DFT results

DFT-PBE predicts that orthorhombic Hf<sub>2</sub>TiSiO<sub>8</sub> (Cmm2) (-1% (100) biaxial strain) has a cell parameter a of 6.577 angstrom, a lattice parameter b of 6.549 angstrom, a lattice constant c of 6.046 angstrom, a D<sub>calc</sub> of 7.152 g/cm^3, a ⟨d<sub>NN</sub>⟩ of 1.896 angstrom and a minimum first-shell coordination distance d<sub>min</sub> of Si of 1.805 angstrom.

DFT-PBE gives monoclinic Al<sub>3</sub>P<sub>2</sub>As (Cc) an E<sub>f</sub> of -0.58 eV per atom.

DFT-r2SCAN gives rhombohedral LiInHf<sub>2</sub>O<sub>6</sub> (R3) a theoretical E<sub>g</sub> of 4.77 eV.

PET-OMat-S (machine-learned potential) predicts that YGaN2 (P4/mmm) has a VRH shear modulus G of 106.4 GPa, a Young's modulus E in the Hill approximation of 256.8 GPa, a C11 of 309.3 GPa, a C12 of 43.19 GPa, a C13 of 82.26 GPa and a C33 of 281.1 GPa.

As measured, AlF3 (R-3c) has a band gap of 11.0 eV (approximate value). r2SCANh gives rhombohedral AlF<sub>3</sub> a theoretical E<sub>g</sub> of 9.55 eV.

DFT-PBE gives orthorhombic CdHgPCl (Pmm2) (+2.4% biaxial (010) strain at constant perpendicular cell length) (remark: without LO-TO splitting) a highest optical phonon frequency at Γ of 359 cm-1.

PBE+D3 gives rhombohedral Ag<sub>3</sub>BiO<sub>3</sub> (R3c) a m<sub>h</sub>* (harmonic average over directions) of 1.238 m_0.

DFT-PBE gives Re3Fe3Pt2 (Amm2) a magnetic moment per atom of 0.42 μB per atom.

DFT-PBEsol predicts that tetragonal NbWCr<sub>2</sub>N<sub>2</sub> (P4mm) has a density of electronic states g(E) within roughly 0.4 eV on either side of the Fermi level of 0.463 states/eV per atom.

PBE+D4+U gives a nanosheet of ZnO (+0.75% in-plane biaxial strain) a theoretical E<sub>g</sub> of 1.36 eV.

SevenNet-l3i5 (machine-learned potential) predicts that hexagonal ordered NiS<sub>0.5</sub>Te<sub>0.5</sub> (P-6m2) (remark: without LO-TO splitting) has a highest optical phonon frequency at Γ of 263 cm-1.

As measured, unstrained Ba2MnMoO6 (cubic rock-salt-ordered double perovskite, Fm-3m) has an ordered moment of 4.04 μB (powder, for Mn, neutron diffraction). PW91 gives cubic Ba<sub>2</sub>MnMoO<sub>6</sub> (Fm-3m) (+4.5% (001) biaxial strain) a maximum local spin moment of 3.716 μ_B.

In the lab, SrTiO3 (Pm-3m) shows an electron mass of 1.8 mₑ (roughly, a density-of-states mass, at light doping, below 9 K, from the electronic specific heat, on Nb-doped single crystals). PBE+U predicts that cubic perovskite SrTiO<sub>3</sub> (lattice fixed to that of BaTiO<sub>3</sub>) has an electron effective mass of 0.71 m_0.

DFT-PBEsol gives rhombohedral Hf<sub>2</sub>Zr<sub>2</sub>CN<sub>3</sub> (R3m) (+3% axial strain along [0001] at fixed cross-section) a ⟨d<sub>NN</sub>⟩ of 2.276 angstrom, a minimum first-shell coordination distance d<sub>min</sub> of Hf of 2.246 angstrom and a longest center-to-vertex distance in the Hf coordination polyhedron of 2.338 angstrom.

In experiments on unstrained NiAl (Pm-3m), the bulk modulus is 158 GPa. DFT-PBEsol predicts that B2 NiAl (Pm-3m) (lattice fixed to that of IrAl) has an incompressibility of 93 GPa.

DFT-PBEsol predicts that cubic Ni<sub>2</sub>InSb (Fm-3m) has an incompressibility of 124 GPa.